Computed values

[DFT-HSE06] orthorhombic Ca₂Ge(010), 7.2-Å-thick slab: calculated bandgap energy = 0.4 eV
[DFT-PBE] BeFeCoSi (F-43m), (110) surface, 3.8 Å film (remark: doubtful): calculated bandgap energy = 0.0 eV
[DFT (LDA)] B2 PdCu(110), 6.4-Å-thick slab: calculated bandgap energy = 0.0 eV; vs lab value: bulk PdCu (Pm-3m): band gap = 0 eV (metallic, no gap)
[AM05] hexagonal ReB2 (P63/mmc): calculated bandgap energy = 0.0 eV
[DFT-HSE06] GaS (R-3m), sheet, 2 layers: calculated bandgap energy = 2.9 eV; vs lab value: GaS (3-layer polytype, R-3m): band gap = 2.55 eV (film, room-temperature photoluminescence)
[DFT-PBEsol] orthorhombic CrVO4 (Cmcm), (110) surface, 4.6 Å film: calculated bandgap energy = 0.3 eV; vs lab value: CrVO4 (Cmcm): optical gap = 2.62 eV (from a Tauc plot for direct transitions, at room temperature, by optical absorption, on a pressed polycrystalline pellet)
[DFT-PBE] ordered Si₀.₇₅Ge₀.₂₅(010) (Cc, #9), 6.7-Å-thick slab passivated with hydrogen: calculated bandgap energy = 0.6 eV
[DFT-PBEsol] MgCuO₂(100) (Pmn2₁, #31), 5.0-Å-thick slab: calculated bandgap energy = 0.0 eV
[optB88-vdW] MoSeTe (P-3m1, #164): calculated bandgap energy = 0.6 eV
[WC] wurtzite CdSe(10-10) (P6₃mc, #186), 14.9-Å-thick slab: calculated bandgap energy = 1.2 eV; vs lab value: bulk CdSe (wurtzite, P63mc): band gap = 1.73 eV (at Γ)
[DFT-PBEsol] Y₂BiSb (P4/mmm, #123): calculated bandgap energy = 0.0 eV
[DFT (LDA)] ordered Hf₀.₇₅Zr₀.₂₅S₂ (P2/m, #10), two-dimensional crystal, 2-layer slab: calculated bandgap energy = 0.9 eV
[DFT-HSE06] PbLi₂Sn (Fm-3m, #225): calculated bandgap energy = 0.0 eV
[rSCAN] GaAlNP(11-20) (P3m1, #156), 10.6-Å-thick slab: calculated bandgap energy = 0.7 eV
[PBE+D3] Mg₃SnSi₂N₆ (P31m, #157): calculated bandgap energy = 0.4 eV
[DFT (LDA)] MoSSe (P6₃mc, #186), two-dimensional crystal, 4-layer slab: calculated bandgap energy = 0.0 eV; vs lab value: MoSSe (P3m1): optical gap = 1.68 eV (film, 1 layer, photoluminescence)
[DFT-HSE06] alpha-quartz SiO2 (P3221), (0001) surface, 5.5 Å film: calculated bandgap energy = 5.1 eV; vs lab value: bulk SiO2 (quartz, P3121): band gap = 9.0 eV (approximate)
[DFT (LDA)] ordered Ga₀.₅Al₀.₅Sb₀.₂₅As₀.₇₅ (R3m, #160): calculated bandgap energy = 0.3 eV
[DFT-PBEsol] ordered Mg₀.₅Cd₀.₅Se(110) (I-42d, #122), 4.2-Å-thick slab: calculated bandgap energy = 2.4 eV
[DFT-HSE06] CdCl₂ (R-3m, #166), two-dimensional crystal, 2-layer slab: calculated bandgap energy = 5.0 eV; vs lab value: bulk CdCl2 (R-3m): band gap = 6.4 eV (single crystal, near-normal-incidence reflectance)
[DFT-PBEsol] NaCl-type CsCl(110), 17.5-Å-thick slab: calculated bandgap energy = 4.2 eV; vs lab value: bulk CsCl (Pm-3m): band gap = 8.3 eV
[PW91] IrNiSi2 (Pmc21), (010) surface, 17.9 Å film: calculated bandgap energy = 0.0 eV
[DFT-HSE06] Cd₃SeTe₂(11-20) (P3m1, #156), 8.9-Å-thick slab: calculated bandgap energy = 2.3 eV
[DFT-HSE06] In₂S₃ (R-3, #148): calculated bandgap energy = 1.7 eV; vs lab value: In2S3 (I41/amd): band gap = 2.1 eV